Compound & Symmetry & Case & Theory & Remark & Result & observed \\
\hline
In6GaN7 & R-3 & O substituting for N (next to 6 In), 14.3% O & r²SCAN & - & unit-cell parameter a 8.688 Å; lattice parameter c 8.039 Å; ⟨d$_{NN}$⟩ (dopant site, 6-fold coordination) 2.377 Å; change in cell volume per atom 2.770 % & - \\
orthorhombic YInO$_{3}$ & - & - & r2SCAN+rVV10 & - & effective mass of electrons 0.39 m_0 & - \\
Sc$_{3}$Ru$_{2}$PdIn$_{3}$(10-10) surface & No. 189 & 6.6 Å film & HSE06 & doubtful: it includes the strain energy of another functional's geometry & specific surface energy 1.48 J/m^2 & - \\
NaLi$_{2}$InF$_{6}$ & No. 146 & Pb$_\text{Li}$ defect (site 1 of 2), 1 in 8 & r²SCAN & - & energy of substitution 5.26 eV & - \\
Mo$_{2}$WPt$_{6}$Cu$_{3}$ & No. 65 & - & HSE06 & - & theoretical energy gap 0.00 eV & - \\
In$_{2}$FeCo$_{9}$N$_{3}$ & No. 164 & - & N12 & - & theoretical energy gap 0.00 eV & - \\
AlB2-type BaGa$_{2}$ & - & neutral H$_\text{i}$ defect, 24-atom cell, Ba-rich & PBEsol & - & E$_{form}$ -0.42 eV & - \\
Sb$_{2}$SeTe$_{2}$ & No. 11 & two-dimensional crystal, 3 layers & HSE06+D3 & - & theoretical energy gap 0.71 eV & bulk Sb2SeTe2 (alloy, R-3m): band gap = 0.24 eV (300 K, infrared transmission) \\
Hg$_{2}$SSe(110) surface & No. 122 & 12.7 Å film & HSE06 & - & theoretical energy gap 1.06 eV & - \\
MoVS$_{3}$Se & - & I$_\text{S}$ defect (site 2 of 3) in a sheet, 16.7% I & HSE06 & doubtful & vacuum work function 6.03 eV & - \\
tetragonal perovskite SrNbO$_{3}$ & No. 140 & - & PBEsol+DMFT & - & maximum PM-phase persistent d-shell moment 0.159 Bohr magnetons; largest instantaneous d-shell moment m$_{inst}$ 1.494 Bohr magnetons & - \\
NaTlO & No. 59 & Pb$_\text{Tl}$ defect, 1 in 8 & TPSS & doubtful & total spin magnetic moment of the cell 0.000 Bohr magnetons; maximum site-projected spin moment 0.000 Bohr magnetons & - \\
Sc$_{2}$NbVO$_{8}$ & No. 38 & - & PBEsol & - & median of the energy distribution of optical transitions 6.802 eV; excess enthalpy over a mechanical mixture of Cmcm ScVO$_{4}$ and Cmcm ScNbO$_{4}$ 6.115 meV atom⁻¹ & - \\
BaZn(11-20) surface & No. 194 & 11.5 Å film & r²SCAN & - & vacuum work function 2.58 eV & - \\
Sn2BiSbSe5 & Cm & (010) surface, 11.7 Å film & HSE06 & - & theoretical energy gap 1.28 eV & - \\
Hf$_{3}$Rh$_{2}$NiInAl$_{2}$ & No. 8 & - & r2SCAN+SOC & - & average DOS within approximately ±0.4 eV of the Fermi level 0.444 states/eV per atom & - \\
MoPt$_{2}$Se$_{2}$S$_{3}$Te & No. 1 & - & MS-B86bl & doubtful: it includes the strain energy of another functional's geometry & formation energy per atom -0.23 eV/atom & - \\
MnGa$_{3}$ & No. 136 & neutral Va$_\text{Ga}$ defect (2-fold site), 32-atom cell & PBEsol+DMFT & - & maximum PM-phase persistent d-shell moment 0.755 Bohr magnetons; largest instantaneous d-shell moment m$_{inst}$ 2.045 Bohr magnetons & - \\
Ag$_{2}$CdGeSeTe$_{3}$(010) surface & No. 8 & 8.8 Å film & SevenNet-0 (machine-learned potential) & - & specific surface energy 0.28 J/m^2 & - \\
NaSeAsS & No. 9 & Mg$_\text{Na}$ defect, 1 in 8 & PBEsol+D3(BJ) & doubtful: it includes the strain energy of another functional's geometry & energy of substitution -0.84 eV & - \\
HfZrSn(100) surface & No. 129 & 10.2 Å film & N12 & - & vacuum work function 3.62 eV & - \\
Sr$_{2}$CaAg$_{6}$ & - & (10-10) slab, about 7 Å thick ({11-20} on the underlying hexagonal axes), with Cd for the outermost Ag & HSEsol & doubtful & average DOS within approximately ±0.2 eV of the Fermi level 0.425 states/eV per atom & - \\
CuCoCr$_{4}$S$_{8}$ & No. 216 & neutral Va$_\text{Cr}$ defect, 28-atom cell & r²SCAN & - & average DOS within approximately ±0.4 eV of the Fermi level 0.344 states/eV per atom; spin polarization near the Fermi level 69.85 %; total spin magnetic moment of the cell 22 Bohr magnetons; maximum site-projected spin moment 2.873 Bohr magnetons & - \\
Fe$_{9}$Al$_{2}$Ga & No. 164 & - & HSE03 & - & total magnetic moment per atom 2.10 μ_B/atom & - \\